Simulation summary

Crystal  Symmetry  System  Theory  Remark  Result  experiment
nickel tungsten oxide  P2/c, monoclinic  -  N12  not the ground state  largest atomic spin magnetic moment 1.503 μ_B  ordered moment = 2.25 μB (single crystal, for Ni, single-crystal neutron diffraction)
Ca₇Sn₂GeN₂  Cmmm, orthorhombic  -  DFT (PBEsol)  -  density of states N(E) averaged over approximately EF ± 0.4 eV 0.212 states/eV per atom  -
ZrNi₂Sn(112̄0) surface  P6₃/mmc, hexagonal  film 10.6 angstroms in thickness  DFT (r2SCAN)  -  average nearest-neighbor distance 2.575 Å; separation of the film's two opposite outermost atomic planes 8.924 Å; shortest interatomic distance 2.491 Å  -
CaBi₂HfO₆  R3, rhombohedral  -  HSEsol  -  theoretical widest band gap in the vicinity of the Fermi level 4.189 eV; theoretical energy of the lowest unoccupied state relative to the highest occupied state 4.189 eV  -